First-principles data

At the DFT (PBE) level, TcTiP in P-62m shows a ρ_calc of 7.02 g cm⁻³, an energy above the lowest-energy combination of other phases of -186 meV/atom, a cohesive energy of 6.23 eV per atom and a density of states at the Fermi level of 0.66 per eV per atom.
According to r2SCAN meta-GGA, cubic Laves phase terbium dialuminide has a ΔEf of -0.59 eV per atom.
According to r2SCAN meta-GGA, a neutral Si-site vacancy in phenacite (beryllium orthosilicate) has a vacancy-induced change in total magnetic moment of 0.00 μB.
According to an optimally tuned hybrid, CaLiH3 in Pm-3m has a computed E_gap of 2.98 eV.
According to r2SCAN+rVV10, Li3B8N9 in Cm has a volume per atom of 8.8 Å3/atom.
According to VASP (PBE+U), the Li–O complex in 10-nm-thick Ga17In19N36 has a defect level position above Ev of 0.6689 eV, a capture barrier for electrons of 0.0455 eV, a base-10 logarithm of the SRH lifetime τ_SRH of -9.22 s and a decimal logarithm of the internal quantum efficiency at 10 amperes per square centimetre of -2.24 %.
According to the study of doping limits (r2SCAN+rVV10, against HSE06's band edges), chalcopyrite MgSnAs2 in I-42d has an n-type doping limit (E_CBM − EF) of -0.23 eV, an E_pin(p-type) − E_VBM of 0.35 eV and a lower of the n-type and p-type doping limits of -0.23 eV.
According to r2SCAN meta-GGA, Ni2KAs2 in C2/m has a volume per atom of 20.5 Å3/atom.
At the r2SCAN+rVV10 level, HfTeO4 in Pca21 shows a ΔEf of -2.45 eV per atom.
At the r2SCAN meta-GGA level, BaSi7N10 in Pc shows a ΔEf of -1.34 eV per atom.
According to PET-MAD, on a structure that it relaxed and DFT didn't, the (001) surface of Pt6Bi2P in I4/mmm has a C adsorption energy from a machine-learned potential (structure relaxed with the same potential) of 3.25 eV, a MLIP adsorption energy of CH3 (MLIP-relaxed structure) of 0.58 eV and a difference in adsorption energies (C minus CH3) from geometry optimisation with a machine-learned force field of 2.68 eV.
Experiment gives MoS2 (P63/mmc) a formation enthalpy of -275.7 kJ/mol (298 K). At the r2SCAN+D4 level, rhombohedral moly disulfide shows a ΔEf of -1.00 eV per atom.